Computed values

Task: estimate the DFT (PBE) result for BN (space group F-43m) (-1% biaxial strain parallel to (110)).
Answer: electron effective mass 0.39 m_e

Q: What does r²SCAN+D3(BJ) give for KH (space group Fm-3m)?
A: The electron effective mass is 0.52 m_e.

Task: estimate the DFT (PBEsol) result for Al<sub>3</sub>PAs<sub>2</sub> (space group P3m1) (+2% biaxial strain parallel to (10-10)).
Answer: electron effective mass 0.33 m_e

Q: What does DFT (PBE) give for ordered Ga<sub>0.5</sub>Al<sub>0.5</sub>N (space group R-3m) (fixed InAlN<sub>2</sub> cell)?
A: The electron effective mass is 0.26 m_e.

Task: estimate the DFT (PBE) result for TiSiC<sub>2</sub> (space group P-4m2) (fixed GeSiC<sub>2</sub> cell).
Answer: electron effective mass 0.51 m_e

Q: What does DFT (PBEsol) give for antifluorite Li<sub>2</sub>Se?
A: The electron effective mass is 0.37 m_e.

Q: What does r2SCAN meta-GGA give for zinc-blende ZnS (space group F-43m) (at 4.5 GPa)?
A: The electron effective mass is 0.20 m_e.
In the lab, ZnS (zincblende, F-43m) at ambient pressure shows an electron mass of 0.3 m_e (298 K).

Task: estimate the DFT-LDA result for zinc-blende CdSe (under uniaxial strain of -0.8% in the [001] direction).
Answer: electron effective mass 0.05 m_e
Measurements on CdSe (F-43m) find an electron mass of 0.119 m_e (film, doped, 10.5 nm, 4.2 K, cyclotron resonance).

Task: estimate the DFT (PBEsol) result for Mo<sub>2</sub>PbSrO<sub>8</sub> (space group I-4).
Answer: electron effective mass 1.65 m_e

Task: estimate the r²SCAN+rVV10 result for ordered AgAl<sub>0.5</sub>Ga<sub>0.5</sub>Te<sub>2</sub> (space group I-4).
Answer: electron effective mass 0.11 m_e

Task: estimate the PBE+SOC result for cubic K<sub>3</sub>Sb.
Answer: electron effective mass 0.12 m_e

Task: estimate the DFT (PBEsol) result for delta-HAlO<sub>2</sub> (space group Pmn2<sub>1</sub>) (+3% biaxial strain parallel to (001)).
Answer: electron effective mass 0.38 m_e

Task: estimate the DFT (PBEsol) result for GaBP<sub>2</sub> (space group P-4m2) (remark: doubtful: the gap is so narrow that the bands may be inverted).
Answer: electron effective mass 0.25 m_e

Q: What does AM05 give for wurtzite AlN (-2.25% biaxial strain parallel to (0001))?
A: The electron effective mass is 0.31 m_e.

Q: What does r2SCAN meta-GGA give for hexagonal Na3Sb (space group P63/mmc) (+2% biaxial strain in the (0001) plane, other dimensions held)?
A: The electron effective mass is 0.11 m_e.

Task: estimate the DFT (PBEsol) result for zinc-blende InP (space group F-43m) (-0.75% biaxial strain in the (001) plane).
Answer: electron effective mass 0.05 m_e
Measurements on unstrained InP (zincblende, F-43m) find an electron mass of 0.08 m_e (298 K).